Simulation summary

Formula, Symmetry, Case, measured, Functional, Volume [Å3/atom]
B2 iron monosilicide, -, under uniaxial strain of -1.5% in the [001] direction, -, r2SCAN, 10.0
Mg2CdGeS4, "Cm, No. 8", under biaxial strain of +1% in the (001) plane, -, vdW-DF-C09, 19.2
ScRh, "P4/mmm, No. 123", -, ScRh (Pm-3m): volume 16.45 Å³/atom (diffraction), PET-OMat-S (machine-learned potential), 16.9
MgCdZn4Te6, "P3m1, No. 156", -, -, LDA, 29.5